Simulation summary

[DFT-PBE] (001) TaP4 surface (space group #15), slab thickness = 5.5 Å: computed VBM–CBM gap = 0.00 eV
[PBE+D3(BJ)] WCTe (space group #36): N(E) within ~0.2 eV of EF = 0.490 states/eV per atom
[hybrid DFT (HSE06)] (11-20) NiAs-type CrTe surface, slab thickness = 8.1 Å (remark: doubtful: this k-mesh is coarse for a metal): WF = 4.41 eV
[DFT (LDA)] white tin (Sn), (110) facet, slab thickness = 12.4 Å (remark: doubtful: the k-mesh, or the interpolation on it, may be too coarse): N(E) within ~0.2 eV of EF = 0.575 states/eV per atom
[PW91] (001) θ-CuGa2 surface, slab thickness = 17.3 Å: WF = 4.69 eV
[DFT-PBEsol] Co5Pd (space group Cm), neutral Pd-on-Co antisite (site 2 of 5), 36-atom cell, Pd-rich: formation enthalpy = 0.25 eV
[SevenNet-l3i5 (machine-learned potential)] SnGeO4 (space group #14): heat of formation = -1.47 eV/atom
[DFT-PBE] (100) PdNiGeSi surface (space group #31), slab thickness = 5.2 Å: N(E) within ~0.2 eV of EF = 0.443 states/eV per atom
[DFT-PBE] (11-20) InGaAsSb surface (space group #156), slab thickness = 6.6 Å: E_surf = 0.41 J m-2
[DFT-PBE] TaSiC2 (space group #186), neutral Si(Ta) defect, cell size N_atoms = 32: N(E) within ~0.4 eV of EF = 0.324 states/eV per atom
[PBE+D3] CdZn2O3 (space group P63mc), neutral Cd vacancy, 36-atom cell (remark: doubtful: the moment doesn't fit the electron count, so bands are partly filled on this k-mesh): total spin magnetic moment of the cell = 1.75 Bohr magnetons, largest single-site spin moment (m_max) = 0.337 Bohr magnetons
[SCAN] ScInO3 (space group #33): heat of formation = -2.84 eV/atom
[r²SCAN+rVV10] SnPtS4 (space group #10), two-dimensional crystal, 2L: ionization potential (IP) = 6.38 eV
[DFT-PBE] (010) Al2B2N3P surface (space group #8), slab thickness = 5.4 Å: E_vac − E_CBM = 3.02 eV
[DFT-PBEsol] β-Ga2O3, N(O) defect (site 3 of 3), 1/18 substitution: total spin magnetic moment of the cell = 1 Bohr magnetons, largest single-site spin moment (m_max) = 0.590 Bohr magnetons
[DFT-PBEsol] CdBiO2Br (space group #11): computed VBM–CBM gap = 2.54 eV [experimental value: CdBiO2Br (alloy, I4/mmm): band gap = 2.76 eV (nanostructure, diffuse reflectance)]
[DFT-PBEsol] In5AlP4As2 (space group #156), Sn(As) defect (next to 4 In), 1/8 substitution (remark: doubtful: the moment doesn't fit the electron count, so bands are partly filled on this k-mesh): total spin magnetic moment of the cell = 0.618 Bohr magnetons, largest single-site spin moment (m_max) = 0.132 Bohr magnetons
[r²SCAN+rVV10] InGa5Te6 (space group #8), two-dimensional crystal, 1 ML (remark: doubtful: it includes the strain energy of another functional's geometry): heat of formation = -0.35 eV/atom
[PET-OMat-S (machine-learned potential)] LiCa3MgB3N6 (space group #166): B0 = 90 GPa
[DFT-PBEsol] AuZnP3 (space group #12), Al(Zn) defect, 25% Al doping: N(E) within ~0.4 eV of EF = 0.267 states/eV per atom
[SevenNet-0 (machine-learned potential)] LaIn2ScO6 (space group #146): B0 = 132 GPa
[r²SCAN+rVV10] SiSn (space group #156), P(Si) defect (next to 4 Si), 1/12 substitution (remark: doubtful: it includes the strain energy of another functional's geometry): ΔE_sub = 0.31 eV
[HSE06@PBE] SiGe (space group #40): computed minimum direct band gap = 1.034 eV
[GFN1-xTB (tight binding)] Ga4SbP3 (space group #215): highest Gamma-point phonon wavenumber of the calculated cell = 294.5 cm-1